[HSE06+D3] gamma-GaSe: volume = 25.0 Å³ per atom [observed: GaSe (P63/mmc): volume 24.13 Å³/atom (diffraction)]
[r²SCAN] BiAlZn2O6 (R3), biaxial ε∥ = -3%, (11-20) plane: volume = 10.4 Å³ per atom
[r²SCAN+D3(BJ)-ATM] InSc2LuN (P4/mmm): volume = 18.4 Å³ per atom
[AM05] Cs2SbO3F (I4mm): volume = 19.3 Å³ per atom
[optB88-vdW] ordered Ga0.8Al0.2Sb (I-4m2): volume = 30.5 Å³ per atom
[GGA-PBEsol] Hf3Ge3N8 (R-3m): volume = 11.6 Å³ per atom
[r²SCAN+rVV10] HfZrPtS6 (P3m1): volume = 21.3 Å³ per atom
[SevenNet-l3i5 (machine-learned potential)] Sc3Cd3As3SeS2 (Cm): volume = 28.4 Å³ per atom
[WC] ZrSi (Fm-3m): volume = 19.2 Å³ per atom [observed: ZrSi (Cmcm): volume 17.49 Å³/atom (diffraction)]
[MACE-MPA-0 (machine-learned potential)] Al3Li (Cmmm): volume = 16.4 Å³ per atom
[SCAN+rVV10] BeO (F-43m): volume = 6.8 Å³ per atom [observed: BeO (P63mc): volume 6.90 Å³/atom (diffraction)]
[HSE] HfGe2 (P6222): volume = 17.6 Å³ per atom [observed: HfGe2 (Cmcm): volume 18.03 Å³/atom (diffraction)]
[DFT-LDA] Ca2Ga3Zn (Cm): volume = 19.5 Å³ per atom
[SevenNet-0 (machine-learned potential)] Ga6P3NSb2 (Cm): volume = 21.7 Å³ per atom
[PET-MAD-S 1.6 (machine-learned potential)] Sc2Sr3O5S (P4/mmm), biaxial ε∥ = +1.5%, (001) plane: volume = 16.4 Å³ per atom
[PET-OMat-S (machine-learned potential)] MoNbHf4C6 (C2/m): volume = 11.9 Å³ per atom
[GGA-PBEsol] AlGaNiCu (P4mm): volume = 12.3 Å³ per atom
[PET-OMat-S (machine-learned potential)] BiPdCe (P63/mmc): volume = 26.1 Å³ per atom
[rVV10] ZrSc2N2 (R-3m): volume = 14.7 Å³ per atom
[HISS] ordered Ta0.25Nb0.75 (Cmcm): volume = 17.9 Å³ per atom
[GGA-PBEsol] AgSbO2 (C2/c): volume = 16.7 Å³ per atom
[PET-OMat-S (machine-learned potential)] hexagonal InNi3, under uniaxial strain of -2.4% in the [1-100] direction: volume = 12.9 Å³ per atom
[r²SCAN+rVV10] RuNiAgAl2 (I4mm), +0.75% biaxial strain in the (001) plane: volume = 13.6 Å³ per atom
[SevenNet-0 (machine-learned potential)] HfInSn (Cmcm): volume = 22.7 Å³ per atom
[GGA-PBEsol] VTl2F4 (I4/mmm), +2.4% biaxial strain in the (001) plane: volume = 17.0 Å³ per atom
[r²SCAN+D3(BJ)] InAl3P3Bi (P3m1), at p = 4.5 GPa: volume = 22.7 Å³ per atom
[TM] Ta2SrBa3O9 (P-3m1): volume = 15.6 Å³ per atom [observed: Ta2SrBa3O9 (P63/mmc): volume 16.34 Å³/atom (diffraction)]
[MACE-MPA-0+D3(BJ) (machine-learned potential)] RbCsH4As2 (Pm): volume = 24.0 Å³ per atom
[GGA-PBEsol] TlCu3Se2 (C2/m): volume = 18.8 Å³ per atom
[SCAN+rVV10] TiZrHfTe6 (R3): volume = 29.6 Å³ per atom
[HSE] LuCaNaH6 (P-6), at p = 2.5 GPa: volume = 10.4 Å³ per atom
[OFR2] GaNb2Hf2 (I4/mmm): volume = 18.4 Å³ per atom